How well do first-principles methods describe RbC3O3 (C2/m)?

Volume: expt.: 13.95 Å³/atom (223 K, diffraction) | calculated: r2SCAN+rVV10 13.32 Å³/atom; r2SCAN 13.96 Å³/atom